Calculated properties

hexagonal intermetallic TaMoRu₃Ir₃ in P6̄m2 by r2SCAN+D3(BJ) -> formation energy per atom -0.39 eV/atom
HfGe in P63/mmc, started as wurtzite by AM05 -> formation energy per atom -0.21 eV/atom
rhombohedral NaInS₂ (sodium indium sulfide) in R3̄m by PET-OMat-S (machine-learned potential) -> formation energy per atom -0.88 eV/atom
VPt2 in I4/mmm by LDA -> formation energy per atom -0.42 eV/atom; vs experiment: VPt2 (Immm): formation enthalpy -111.6 kJ/mol (direct synthesis calorimetry at 1473 K)
hexagonal SiGe in P6̄m2 by PET-MAD-S 1.6 (machine-learned potential) -> formation energy per atom 0.02 eV/atom
LuAgS2 in C2 by r2SCAN -> formation energy per atom -1.53 eV/atom
orthorhombic AuSnSb₂ (gold tin antimonide) in Cmmm by mBEEF -> formation energy per atom -0.10 eV/atom
tetragonal HfV₃N₄ (hafnium vanadium nitride) in I4/mmm by BEEF-vdW -> formation energy per atom -1.05 eV/atom
orthorhombic intermetallic Ta₄Pd₃Pt₃ in Cmmm by r2SCAN -> formation energy per atom -0.50 eV/atom
tetragonal intermetallic AlYPd₂ in P4/mmm by r2SCAN -> formation energy per atom -0.83 eV/atom
trigonal GaAl₂PAs₂ in P3m1 by LDA -> formation energy per atom -0.46 eV/atom
cubic SrZrF₆ (strontium hexafluorozirconate) in Fm3̄m by PBEsol -> formation energy per atom -3.86 eV/atom